TaCoAl5 (space group P4/mmm) by r²SCAN => ω<sub>p</sub> 4.93 eV, square root of the mean-square Fermi velocity 5.73 ×10⁵ m/s, electrical resistivity times electron MFP 12.6 ×10⁻¹⁶ Ω m², minimum plasma energy ħω_p 3.59 eV, largest intraband plasma frequency 5.48 eV, figure of merit ρλ along the optimal transport axis 10.4 ×10⁻¹⁶ Ω m²
Fe(NH3)2C2O4 (space group C2/c) by r2SCAN+U+rVV10 => mean Bader basin volume V<sub>Bader</sub> of Fe 10.3 Å^3, mean Bader basin volume V<sub>Bader</sub> of C 5.3 Å^3, mean Bader basin volume V<sub>Bader</sub> of O 16.3 Å^3, mean Bader basin volume V<sub>Bader</sub> of N 17.3 Å^3, mean Bader basin volume V<sub>Bader</sub> of H 3.6 Å^3
Pd<sub>5</sub>SbTe (space group P4/mmm, no. 123) by r²SCAN => modulus of rigidity 24.0 GPa, Young's modulus (Y) 67.9 GPa, Poisson's ratio (μ) 0.41, mass per unit volume 10.4 g/cm^3, K 131 GPa, universal elastic anisotropy index 5.1
La<sub>3</sub>Au<sub>4</sub>In<sub>2</sub> (space group C2/m, no. 12) by r²SCAN => Im ε<sub>inter</sub> at ħω = 3 eV 8.0, Im ε<sub>inter</sub> at ħω = 5 eV 7.5
RbVCl5 (space group Imm2) by r2SCAN+U+rVV10 => ⟨q<sub>Bader</sub>⟩(Rb) 0.90 e, ⟨q<sub>Bader</sub>⟩(V) 1.91 e, ⟨q<sub>Bader</sub>⟩(Cl) -0.56 e
Mg<sub>2</sub>Si (magnesium silicide) (space group P4/nmm, no. 129) by r²SCAN => ΔE<sub>f</sub> -0.08 eV per atom; vs observed: Mg2Si (Fm-3m): formation enthalpy = -67 kJ/mol
Sc<sub>6</sub>PSe<sub>3</sub>S<sub>2</sub> (space group C2/m, no. 12) by r²SCAN => ρ × λ (worst axis) 34.8 ×10⁻¹⁶ Ω m²
ordered Mg<sub>0.5</sub>Cd<sub>0.5</sub>O (space group R3m, no. 160) by r²SCAN => elastic tensor component C<sub>11</sub> 155 GPa, elastic tensor component C<sub>12</sub> 79.2 GPa, elastic tensor component C<sub>13</sub> 80.9 GPa, elastic tensor component C<sub>33</sub> 220 GPa, elastic tensor component C<sub>44</sub> 22.8 GPa, elastic tensor component C<sub>14</sub> -15.2 GPa
Ca<sub>3</sub>Ag<sub>2</sub>Al<sub>4</sub> (space group C2/m, no. 12) by r²SCAN => average volume per atom 22.7 Å^3/atom
La<sub>3</sub>Mn<sub>2</sub>Sn<sub>7</sub> (space group Cmmm, no. 65), 119Sn nuclear gamma resonance (NGR) spectrum by r²SCAN => average isomer shift relative to CaSnO<sub>3</sub> or SnO<sub>2</sub> 2.11 mm/s
Sc<sub>4</sub>CSe<sub>3</sub> (space group I4/mmm, no. 139) by r²SCAN => ⟨q<sub>Bader</sub>⟩(Sc) 1.65 e, ⟨q<sub>Bader</sub>⟩(C) -2.19 e, ⟨q<sub>Bader</sub>⟩(Se) -1.47 e
ZrPd<sub>6</sub>Al (space group P4/mmm, no. 123) by r²SCAN => NN Pd–Al separation 2.73 angstrom, closest Pd–Pd contact distance 2.73 angstrom, NN Zr–Pd separation 2.80 angstrom
garnet-type Mn<sub>3</sub>Fe<sub>2</sub>Ge<sub>3</sub>O<sub>12</sub> by r2SCAN+U => germanium 4p occupation number per atom 1.0, Ge 4p-band center vs. VBM (occupied states) -4.71 eV, oxygen 2p occupation number per atom 5.1, O 2p-band center vs. VBM (occupied states) -3.18 eV
MnPtIrO<sub>6</sub> (space group P-31c, no. 163) by r2SCAN+U => ω<sub>p</sub> 0.98 eV, square root of the mean-square Fermi velocity 1.23 ×10⁵ m/s, electrical resistivity times electron MFP 72.2 ×10⁻¹⁶ Ω m², minimum plasma energy ħω_p 0.76 eV, largest intraband plasma frequency 1.07 eV, figure of merit ρλ along the optimal transport axis 65.0 ×10⁻¹⁶ Ω m²
LiTlSeO<sub>4</sub> (space group P6<sub>3</sub>, no. 173) by r2SCAN + spin-orbit coupling => hole-band spin splitting 0.00 meV, SOC-induced conduction-band spin splitting 0.00 meV, k-linear conduction-band spin-splitting coefficient 0.11 eV Å
Mg<sub>6</sub>IrAg<sub>2</sub> (space group P-3m1, no. 164) by r²SCAN => reflectance at 450 nm 70 %, reflectance at 550 nm 71 %, reflectance at 633 nm 74 %, reflectance at 650 nm 73 %